Computed values

hexagonal LuAuGe [P63mc] by PET-OMat-S (machine-learned potential) => volume 20.3 Å³/atom; vs lab value: volume 19.68 Å³/atom (diffraction)
tetragonal Ti2AgIn [P4mm] by DFT (LDA) => volume 17.0 Å³/atom
trigonal In2GaAs3 [P3m1] by MACE-MPA-0 (machine-learned potential) => volume 27.8 Å³/atom
fcc Cu by revPBE => volume 12.2 Å³/atom; vs lab value: volume 11.60 Å³/atom (diffraction)
rhombohedral ordered Ge0.25Sn0.625Si0.125 [R3m] by DFT-PBEsol => volume 29.7 Å³/atom
orthorhombic CsAg2I3 [Cmcm] by DFT-PBEsol => volume 38.6 Å³/atom; vs lab value: CsAg2I3 (Pnma): volume 39.52 Å³/atom (diffraction)
tetragonal EuLuHgCd [I-4m2] by DFT-PBE => volume 27.0 Å³/atom
rhombohedral ordered Na0.5Li0.5TaO3 [R3] by DFT-PBEsol => volume 11.3 Å³/atom
tetragonal EuAl4 [I4/mmm] by PET-OMat-S (machine-learned potential) => volume 21.3 Å³/atom
cubic Nb4CN3 [Pm-3m] by DFT (r2SCAN) => volume 10.9 Å³/atom
Li3AgH4F8 [R-3m] by SevenNet-l3i5 (machine-learned potential) => volume 10.4 Å³/atom
orthorhombic CuSeO4 [Cmcm] by MACE-MPA-0 (machine-learned potential) => volume 13.0 Å³/atom
HfNbO4 [P-4m2] by DFT-PBEsol => volume 10.6 Å³/atom
orthorhombic Al4Sb3Bi [Pmm2] by DFT-PBEsol => volume 30.0 Å³/atom
trigonal TaVNbN3 [P3] by PET-OMat-S (machine-learned potential) => volume 11.0 Å³/atom
monoclinic Nb2SeS3Br4 [Cm] by MACE-MPA-0+D3(BJ) (machine-learned potential) => volume 23.7 Å³/atom
monoclinic ordered Al0.625Ga0.375P0.875Sb0.125 [Cm] by DFT-PBE => volume 21.9 Å³/atom
cubic ordered Ba0.5Sr0.5NbO3 [Fm-3m] by DFT-PBEsol => volume 13.2 Å³/atom
cubic LiMgAs [F-43m] by DFT (r2SCAN) => volume 19.5 Å³/atom
orthorhombic Co2Ni2PtCuAl6 [Pmm2] by DFT-PBEsol => volume 12.2 Å³/atom
HfSn2GeSi2N8 [Pm] by DFT-PBEsol => volume 13.5 Å³/atom
Cd3TeSSe [Cm] by DFT-PBE => volume 30.4 Å³/atom
monoclinic Ni3Te2 [P21/m] by DFT-PBE => volume 17.7 Å³/atom; vs lab value: volume 17.41 Å³/atom (diffraction)
rhombohedral CoAl [R-3m] by DFT-PBE => volume 13.0 Å³/atom